Calculated properties

Calculations on monoclinic Al3GaP2Sb2 (Cm, No. 8) ((001) in-plane biaxial strain of +1%) with HSE06 hybrid DFT yield a theoretical E_g^dir of 0.971 eV, an E(ε) − E(0) of 1.976 meV/atom and a mean in-plane stress (negative in compression) of 1.277 GPa.

With r2SCAN meta-GGA, we obtain for hexagonal copper aluminum disulfide (CuAlS2) (P6_3/mmc, No. 194) a theoretical E_g^dir of 1.977 eV. When CuAlS2 (chalcopyrite, I-42d) is measured, the band gap is 3.5 eV (298 K).

Calculations on tetragonal ZnCdMg2Te4 (I-42m, No. 121) (+2% biaxial strain in (001), no Poisson relaxation) with M08-SO yield a theoretical E_g^dir of 3.387 eV.

Calculations on monoclinic Al4Ga2P3As3 (Cm, No. 8) with PBE0 yield a theoretical E_g^dir of 2.826 eV.

With DD-PBE0, we obtain for rhombohedral GaAg2NaCl6 (R3, No. 146) a theoretical E_g^dir of 4.198 eV.

Calculations on trigonal InGeP (P3m1, No. 156) (+1.5% biaxial strain in (0001), no Poisson relaxation) with HSE06 hybrid DFT yield a theoretical E_g^dir of 0.544 eV, an E(ε) − E(0) of 5.732 meV/atom and a mean in-plane stress (negative in compression) of 2.324 GPa.

Calculations on tetragonal MgB2S4 (I4/m, No. 87) with LMBJ yield a theoretical E_g^dir of 3.457 eV.

With r2SCAN meta-GGA, we obtain for monoclinic InAlK2Sb2 (Cm, No. 8) a theoretical E_g^dir of 0.928 eV.

Calculations on 9R-barium germanate with TPSS yield a theoretical E_g^dir of 2.411 eV.

Calculations on C4H5BrN2O (P-1) (at 3 GPa) with DFT-LDA yield a theoretical E_g^dir of 3.329 eV.

Calculations on Cd5ZnSe5Te (P3) with HSE06 hybrid DFT yield a theoretical E_g^dir of 1.518 eV.

Calculations on 2H-copper gallium oxide ([0001] axis strained by +2%, remaining dimensions unchanged) with r2SCAN0 yield a theoretical E_g^dir of 4.670 eV. Experiment gives CuGaO2 (Pna21) an optical gap of 1.47 eV (at an unstated temperature, by diffuse reflectance, on a powder).